First-principles data

We ran r²SCAN+rVV10 on MnCoAsF [Pm] and found that its volume is 12.7 Å³/atom. When spinel V3O4 is calculated with DFT-r2SCAN, the formation energy is -2.55 eV/atom. When TcCCl7 [Amm2] is calculated with r²SCAN+rVV10, the formation energy is -0.42 eV/atom. We ran r²SCAN+rVV10 on Zn3TeS2 [P3_1] and found that its density is 4.88 g/cm³, its energy above competing phases is 43 meV/atom and its cohesive energy is 3.05 eV/atom. We ran the RPA on formation and cohesion (on r²SCAN's orbitals) on Zr4PtSi4 [C2/m] and found that its cohesive energy by the RPA is 6.24 eV per atom. We ran DFT-r2SCAN on Mn5Fe [C2/m] and found that its density is 6.82 g/cm³, its energy above competing phases is 24 meV/atom, its cohesive energy is 3.44 eV/atom and its states at Fermi level is 0.64 per eV per atom. We ran DFT-r2SCAN on Sr2InGaO5 [Pnma] and found that its computed least direct gap is 2.21 eV. We ran DFT-r2SCAN on the (112) facet of Mn3Fe [P4/mmm] and found that its surface energy is 2.13 J/m2. When Sr2IrSiSe6 [P2_1] is calculated with DFT-r2SCAN, the formation energy is -1.09 eV/atom. When rhenium mononitride (ReN) [P6_3/mmc] is calculated with DFT-r2SCAN, the volume is 9.7 Å³/atom. We ran DFT-r2SCAN on trilithium niobate (Li3NbO4) [C2/m] and found that its shear modulus is 38 GPa and its Young's modulus is 99 GPa. In experiments on MnCoGa2 (Fm-3m), the volume is 12.47 Å³/atom (diffraction). When MnCoGa2 [R-3m] is calculated with DFT-r2SCAN, the volume is 13.9 Å³/atom. When the (100) facet of ScNiAs [F-43m] (no spin) is calculated with DFT-r2SCAN, the work function is 3.43 eV. We ran r²SCAN+U on Sr3NiO5 [Immm] and found that its density is 5.37 g/cm³, its energy above competing phases is 70 meV/atom and its states at Fermi level is 0.23 per eV per atom. When AuGaSiO5 [Pmma] is calculated with DFT-r2SCAN, the density is 6.21 g/cm³, the energy above competing phases is 68 meV/atom and the cohesive energy is 4.90 eV/atom. We ran revTPSS on Zr3Si [I-4] and found that its net magnetic moment is 0.00 μB/atom.